First-principles data

Crystal & Space group & Case & Method & Remark & Result & experiment \\
\hline
HfSi3C2Ge2 & P3m1 & - & GFN1-xTB (tight binding) & - & average DOS within approximately ±0.2 eV of the Fermi level 0.359 states/eV per atom & - \\
TiNiGe$_2$ & Pmn2$_1$ & -2.25% biaxial strain in the (001) plane & DFT (r2SCAN) & - & average DOS within approximately ±0.2 eV of the Fermi level 0.422 states/eV per atom; elastic strain energy 11.80 meV per atom; avg. in-plane stress (+ = tension) -5.563 GPa & - \\
Nb & Im-3m & +0.75% biaxial strain in the (001) plane & DFT (PBEsol) & - & average DOS within approximately ±0.2 eV of the Fermi level 1.484 states/eV per atom; ⟨v$_F$⟩ 5.684 10⁵ m/s; elastic strain energy 1.652 meV per atom; avg. in-plane stress (+ = tension) 1.811 GPa & - \\
ordered Hf$_{0.25}$Ti$_{0.75}$Si$_{0.75}$Ge$_{0.25}$ & Pm & +1.2% biaxial strain in the (010) plane & rSCAN & - & average DOS within approximately ±0.2 eV of the Fermi level 0.287 states/eV per atom; elastic strain energy 3.557 meV per atom; avg. in-plane stress (+ = tension) 3.136 GPa & - \\
Ti$_3$CN$_2$ & Immm & -0.8% biaxial strain in the (001) plane & DFT (PBE) & - & average DOS within approximately ±0.2 eV of the Fermi level 0.364 states/eV per atom; elastic strain energy 2.404 meV per atom; avg. in-plane stress (+ = tension) -4.875 GPa & - \\
VPdNi & Imm2 & - & RPBE & - & average DOS within approximately ±0.2 eV of the Fermi level 0.923 states/eV per atom; ⟨v$_F$⟩ 3.261 10⁵ m/s & - \\
GaAl$_2$ & P-3m1 & +1.5% shear strain between [1-100] and [0001] & DFT-LDA & - & average DOS within approximately ±0.2 eV of the Fermi level 0.380 states/eV per atom & - \\
PdSn & Pnma & -1% biaxial strain in the (100) plane & DFT (r2SCAN) & - & average DOS within approximately ±0.2 eV of the Fermi level 0.224 states/eV per atom; avg. in-plane stress (+ = tension) -0.978 GPa & - \\
AlBNSb & Cm & -1.5% uniaxial strain along [010] & LAK & - & average DOS within approximately ±0.2 eV of the Fermi level 0.239 states/eV per atom & - \\
Co$_3$Au$_3$Sn$_2$ & R3m & at 4 GPa & optB88-vdW & - & average DOS within approximately ±0.2 eV of the Fermi level 0.918 states/eV per atom; spin polarisation of the electronic states near the Fermi level -49.61 %; maximum local spin moment 1.447 μB & - \\
KLaRu2O6 & Imm2 & - & DFT (PBEsol) & - & average DOS within approximately ±0.2 eV of the Fermi level 0.583 states/eV per atom; spin polarisation of the electronic states near the Fermi level -4.77 %; maximum local spin moment 1.104 μB & - \\
Mo$_3$Mn$_3$Pt$_2$ & P-6m2 & +2.4% uniaxial strain along [1-100], other dimensions held & DFT (PBEsol) & - & average DOS within approximately ±0.2 eV of the Fermi level 0.982 states/eV per atom; elastic strain energy 9.156 meV per atom; longitudinal stress in uniaxial tension (+) or compression (−) 8.819 GPa & - \\
CuAl & Pm-3m & on the lattice of CuIn & AM05 & - & average DOS within approximately ±0.2 eV of the Fermi level 0.454 states/eV per atom; ⟨v$_F$⟩ 9.218 10⁵ m/s & - \\
HfVS$_4$ & - & 2D form & DFT (PBEsol) & - & average DOS within approximately ±0.2 eV of the Fermi level 0.492 states/eV per atom; spin polarisation of the electronic states near the Fermi level 91.98 %; maximum local spin moment 1.001 μB & - \\
Si2GeC & P-4m2 & -0.8% uniaxial strain along [110] & rSCAN & - & average DOS within approximately ±0.2 eV of the Fermi level 0.191 states/eV per atom; ⟨v$_F$⟩ 5.124 10⁵ m/s & - \\
Pt$_2$BC$_2$ & I4/mmm & - & DFT (PBE) & - & average DOS within approximately ±0.2 eV of the Fermi level 0.413 states/eV per atom & - \\
Pt$_3$PdGeSi$_3$ & Pm & - & vdW-DF2 & - & average DOS within approximately ±0.2 eV of the Fermi level 0.304 states/eV per atom & - \\
FeNi & R-3m & - & WC & - & average DOS within approximately ±0.2 eV of the Fermi level 0.843 states/eV per atom; ⟨v$_F$⟩ 3.618 10⁵ m/s; spin polarisation of the electronic states near the Fermi level -57.60 %; maximum local spin moment 2.488 μB & FeNi (alloy, Fm-3m): ordered moment 2.6 μB (for Fe, neutron diffuse scattering) \\
Cs & Im-3m & - & DFT (r2SCAN) & - & average DOS within approximately ±0.2 eV of the Fermi level 1.168 states/eV per atom; ⟨v$_F$⟩ 6.164 10⁵ m/s & - \\
Nb3Ta3PtAl & R3 & +0.75% biaxial strain in the (0001) plane & DFT (PBEsol) & - & average DOS within approximately ±0.2 eV of the Fermi level 1.333 states/eV per atom; elastic strain energy 1.569 meV per atom; avg. in-plane stress (+ = tension) 2.181 GPa & - \\
LaHg$_2$ & P6/mmm & -3% biaxial strain in the (0001) plane & DFT (PBEsol) & - & average DOS within approximately ±0.2 eV of the Fermi level 0.797 states/eV per atom; ⟨v$_F$⟩ 4.819 10⁵ m/s; avg. in-plane stress (+ = tension) -4.208 GPa & - \\
PdPb$_2$ & I4/mcm & +1% biaxial strain in the (001) plane & DFT (PBEsol) & - & average DOS within approximately ±0.2 eV of the Fermi level 0.484 states/eV per atom; elastic strain energy 1.724 meV per atom; avg. in-plane stress (+ = tension) 1.246 GPa & - \\
fluorite-type Al2Cu & Fm-3m & - & r2SCAN+SOC & - & average DOS within approximately ±0.2 eV of the Fermi level 0.263 states/eV per atom; ⟨v$_F$⟩ 11.94 10⁵ m/s & - \\
WMoN2 & P3m1 & +2% biaxial strain in the (10-10) plane & DFT (r2SCAN) & - & average DOS within approximately ±0.2 eV of the Fermi level 0.667 states/eV per atom & - \\
Pd & Fm-3m & - & DFT (PBEsol) & - & average DOS within approximately ±0.2 eV of the Fermi level 2.115 states/eV per atom; ⟨v$_F$⟩ 2.982 10⁵ m/s; polycrystalline shear modulus in the Voigt-Reuss-Hill approximation 54.04 GPa; E$_{Hill}$ 149.1 GPa; elastic tensor component C$_{11}$ 247.2 GPa; elastic tensor component C$_{12}$ 184.2 GPa & shear modulus 44 GPa (fcc), Young's modulus 115 GPa (fcc, 293 K, static), C11 227.1 GPa (single crystal, 300 K), C12 173 GPa (single crystal, 298 K) \\
NbMo & Cmmm & -3% biaxial strain in the (001) plane & DFT (PBEsol) & - & average DOS within approximately ±0.2 eV of the Fermi level 0.589 states/eV per atom; ⟨v$_F$⟩ 7.887 10⁵ m/s; elastic strain energy 32.72 meV per atom; avg. in-plane stress (+ = tension) -11.06 GPa & - \\
B2 RuAl & Pm-3m & - & DFT (PBE) & - & average DOS within approximately ±0.2 eV of the Fermi level 0.813 states/eV per atom; ⟨v$_F$⟩ 5.452 10⁵ m/s & - \\
TaN & P-62m & +3% biaxial strain in the (0001) plane & WC & doubtful & average DOS within approximately ±0.2 eV of the Fermi level 0.103 states/eV per atom & - \\
La2NiAlO6 & P4/mmm & - & DFT (PBEsol) & doubtful & average DOS within approximately ±0.2 eV of the Fermi level 0.099 states/eV per atom; spin polarisation of the electronic states near the Fermi level 0.42 %; maximum local spin moment 0.154 μB & - \\
Hf2Zr2C3N & R-3m & +0.5% biaxial strain in the (0001) plane & vdW-DF-C09 & - & average DOS within approximately ±0.2 eV of the Fermi level 0.147 states/eV per atom & - \\
WMo$_2$ & P-3m1 & - & DFT (r2SCAN) & - & average DOS within approximately ±0.2 eV of the Fermi level 0.734 states/eV per atom & - \\
TiGe & P6$_3$/mmc & - & rSCAN & - & average DOS within approximately ±0.2 eV of the Fermi level 0.278 states/eV per atom & - \\